cinnabar HgTe in P3121
functional: HSE06
calculated least direct gap: 1.44 eV
experiment: HgTe (F-43m): band gap 0 eV (a semimetal, at an unstated temperature)

RbSb3Sn3 in Pnma
functional: HSE06
calculated least direct gap: 1.03 eV
density: 5.14 g/cm³
energy above competing phases: -34 meV/atom

Br2CsGaS in C2/m
functional: HSE06
calculated least direct gap: 4.35 eV
calculated band gap with spin-orbit coupling: 4.32 eV
density: 3.32 g/cm³
energy above competing phases: 15 meV/atom

nitryl fluoride in C2/c
functional: HSE06
calculated least direct gap: 6.86 eV

strontium arsenate in R-3m
functional: HSE06
calculated least direct gap: 6.21 eV
calculated band gap with spin-orbit coupling: 6.14 eV

AlCNSi in R3m
functional: HSE06
calculated least direct gap: 3.47 eV
density: 3.25 g/cm³
energy above competing phases: 51 meV/atom

TlAlO2 in R32
functional: HSE06
calculated least direct gap: 3.71 eV
calculated band gap with spin-orbit coupling: 3.07 eV

YHS in P-6m2
functional: HSE06
calculated least direct gap: 3.06 eV

CaNbO28Si8SrTa3 in P1
functional: HSE06
calculated least direct gap: 5.46 eV

Bi6Ge17Mg49Sb4 in F-43m
functional: HSE06
calculated least direct gap: 0.86 eV
calculated band gap with spin-orbit coupling: 0.39 eV
density: 3.74 g/cm³
energy above competing phases: 41 meV/atom

CsGaSnTe4 in P4/n
functional: r²SCAN+rVV10
calculated least direct gap: 0.98 eV

germanium diselenide in Fdd2
functional: HSE06
calculated least direct gap: 2.53 eV
calculated band gap with spin-orbit coupling: 2.43 eV
experiment: GeSe2 (P21/c): band gap 2.5 eV (crystalline); GeSe2 (amorphous): optical gap 2.1 eV (298 K)

Al4As3CuSeTe in Imm2
functional: HSE06
calculated least direct gap: 1.43 eV
calculated band gap with spin-orbit coupling: 1.35 eV

Zn5(NO3)2(OH)8·2H2O in C2/m
functional: HSE06
calculated least direct gap: 4.85 eV

GeMg2S4 in Pnma
functional: HSE06
calculated least direct gap: 3.60 eV

Ge9Si in I-4
functional: r²SCANh
calculated least direct gap: 1.23 eV
calculated band gap with spin-orbit coupling: 0.89 eV
density: 5.07 g/cm³
energy above competing phases: 2 meV/atom